First-principles data

| Formula | Space group | measured | Functional | Calculated band-gap energy [eV] |
|---|---|---|---|---|
| orthorhombic BaGe2 | - | band gap = 1.0 eV (orthorhombic) | r2SCAN+rVV10 | 0.74 |
| Al2SiTe | No. 122 | - | G0W0 with spin-orbit coupling | 1.73 |
| Pd8Si | I4/mmm | - | r2SCAN+rVV10 | 0.00 |
| perite (BiClO2Pb) | - | optical gap = 2.45 eV (at an unstated temperature, by diffuse reflectance, on a powder) | HSE06 | 3.00 |
| Ca2IP | No. 166 | - | DD-RSH-CAM with spin-orbit coupling | 2.89 |
| Na4Ge2Se5 | P-1 | - | HSE06 | 2.71 |
| BaC2N4Zn | No. 61 | - | r2SCAN+rVV10 | 4.02 |
| ZnBeO2 (zinc beryllium oxide) | No. 122 | - | r2SCANh | 4.34 |